Calculated properties

copper monoxide (CuO) [P42/mmc, no. 131]; PET-OMat-S (machine-learned potential); average volume per atom 11 Å^3/atom; vs experiment: CuO (C2/c): volume = 10.13 Å³/atom (diffraction)
Ta3VO10 [Pm, no. 6], biaxially strained by +1.5% in the (100) plane; r²SCAN; average volume per atom 14 Å^3/atom
LuEuWC2 [Pnma]; PBE+U; average volume per atom 18 Å^3/atom
cubic SrTiO3 [Pm-3m], -4.5% uniaxial strain along [111]; LDA; average volume per atom 11 Å^3/atom; vs experiment: unstrained SrTiO3 (Pm-3m): volume = 11.91 Å³/atom (diffraction)
SnPbSi2Ge4 [I-4, no. 82], biaxially strained by -2% in the (001) plane; GGA-PBE; average volume per atom 26 Å^3/atom
In2PSb [P3m1], -3.6% biaxial strain in the (10-10) plane; GGA-PBEsol; average volume per atom 28 Å^3/atom
Cs2SnBrI5 [I4mm], +1.2% biaxial strain in the (001) plane; GGA-PBEsol; average volume per atom 42 Å^3/atom
tetragonal PbTiO3 [P4mm], +2% biaxial strain in the (110) plane; optB88-vdW; average volume per atom 13 Å^3/atom; vs experiment: unstrained PbTiO3 (P4mm): volume = 12.67 Å³/atom (158 K, diffraction)